| Crystal | Symmetry | System | Theory | Remark | Result | observed |
|---|---|---|---|---|---|---|
| Fe4CoPtNi4 | Pm | - | DFT (PBE) | - | formation energy per atom -0.05 eV per atom | - |
| CuSO4 | #216 | - | DFT (PBE) | - | mean density of states in a window of roughly ±0.2 eV centred on E_F 0.966 states/eV per atom; spin polarization near the Fermi level -98.57 %; maximum local spin moment 0.594 μ_B | CuSO4 (CuSO4 type, Pnma): ordered moment 0.8 μB (for Cu, neutron diffraction) |
| As2STe2 | #160 | - | revPBE+D3(BJ) | - | c11 26.56 GPa; c12 126.8 GPa; c13 43.58 GPa; c33 81.70 GPa; c44 63.25 GPa | - |
| HfW3C2N2 | Pmm2 | - | PET-OMat-S (machine-learned potential) | without LO-TO splitting | highest-frequency Γ mode without LO–TO splitting 706 cm-1 | - |
| fluorite TiO2 | #225 | - | AM05 | - | harmonic average of the effective mass of holes over crystal directions 0.572 m₀ | TiO2 (anatase, I41/amd): hole mass 0.8 m_e |
| wurtzite ZnO | #186 | - | rigid-ion Morse (force field) | - | energy relative to the P42/mnm phase -23.69 meV atom⁻¹ | - |
| GaInSc2Cd2O8 | #12 | -1% biaxial strain in the (010) plane | DFT (PBE) | doubtful | harmonic average of the effective mass of holes over crystal directions 1.510 m₀ | - |
| AlSb | #216 | +1% biaxial strain in the (111) plane | r2SCAN+SOC | - | theoretical band gap 1.24 eV | unstrained AlSb (zincblende, F-43m): band gap 1.63 eV |
| Fe2CoO4 | #227 | -1% biaxial strain in the (001) plane | DFT (PBEsol) | - | theoretical density 6.020 g/cm³; mean nearest-neighbor separation 1.898 angstrom; minimum first-shell distance around Co 1.888 angstrom; maximum first-shell Co–neighbour separation r_max 1.888 angstrom; out-of-plane strain ε_⊥ for the (001) orientation 1.390 % | unstrained Fe2CoO4 (spinel, Fd-3m): density 5.29 g/cm³ (X-ray density) |
| cubic ZnSe | - | -3% biaxial strain in the (001) plane | GW (G₀W₀@PBEsol) | - | theoretical direct band gap 2.070 eV | unstrained ZnSe (F-43m): band gap 2.58 eV (298 K) |
| Pb4AuRh | #97 | +1.6% uniaxial strain along [110] | r2SCAN meta-GGA | - | mean density of states in a window of roughly ±0.2 eV centred on E_F 0.492 states/eV per atom | - |
| Al3NPAs | #156 | - | DFT (PBE) | - | volume 18.0 Å³/atom | - |
| PdPtTi2Si4 | #6 | -3.6% biaxial strain in the (100) plane, other dimensions held | DFT (PBE) | - | mean density of states in a window of roughly ±0.2 eV centred on E_F 0.348 states/eV per atom; strain energy per atom 50.39 meV atom⁻¹; average in-plane stress (tensile positive) -14.90 GPa | - |
| Mo3ReS5Se3 | P3m1 | +1.2% uniaxial strain along [11-20] | r2SCAN+D3(BJ) | - | mean density of states in a window of roughly ±0.4 eV centred on E_F 0.291 states/eV per atom; strain energy per atom 1.227 meV atom⁻¹; applied uniaxial stress (σ > 0 for tension) 1.695 GPa | - |
| MoWSe4 | - | two-dimensional crystal, +1% biaxial strain in its plane | GLLB-SC | - | harmonic average of the effective mass of holes over crystal directions 0.499 m₀ | - |
| ReTiSe4 | #187 | - | DFT (PBE) | - | mean density of states in a window of roughly ±0.2 eV centred on E_F 0.712 states/eV per atom | - |
| w-BN | P63mc | - | PBEsol+D3(BJ) | - | theoretical direct band gap 8.261 eV | BN (hexagonal layered, P63/mmc): smallest direct gap 6.36 eV (film, 300 K, photocurrent excitation spectroscopy) |
| Ru5W2Ta3 | #10 | +2% biaxial strain in the (001) plane | DFT (PBE) | - | unit-cell parameter a 7.107 angstrom; unit-cell parameter b 3.061 angstrom; c lattice constant 7.404 angstrom; theoretical density 14.74 g/cm³; mean nearest-neighbor separation 2.643 angstrom; minimum first-shell distance around Ru 2.614 angstrom | - |
| hcp Fe | #194 | +0.75% biaxial strain in the (10-10) plane | DFT (PBE) | doubtful | lowest Γ-point phonon frequency excluding acoustic modes (imaginary reported as negative) 228.4 cm-1 | - |
| Sc4InYN6 | Cm | - | DFT (PBEsol) | - | theoretical density 5.413 g/cm³; mean nearest-neighbor separation 2.239 angstrom; unit-cell parameter a 10.72 angstrom; unit-cell parameter b 3.239 angstrom; c lattice constant 9.155 angstrom; conventional unit-cell parameter β 115.5 deg | - |
| MgSiAs2 | #33 | - | DFT (PBE) | - | theoretical direct band gap 1.490 eV | MgSiAs2 (I-42d): band gap 1.83 eV |
| Sb2Se3 | #62 | -0.75% uniaxial strain along [010] | HSE06@PBE | - | theoretical direct band gap 1.242 eV | unstrained Sb2Se3 (orthorhombic, Pnma): smallest direct gap 1.17 eV (298 K) |
| Zn4SSe2Te | #25 | -2% uniaxial strain along [100] | DFT (PBE) | - | conduction-band effective mass 0.11 m₀ | - |
| MnTe | #194 | +1% biaxial strain in the (0001) plane | DFT (PBEsol) | - | net magnetic moment μ 0.00 μ_B/atom | - |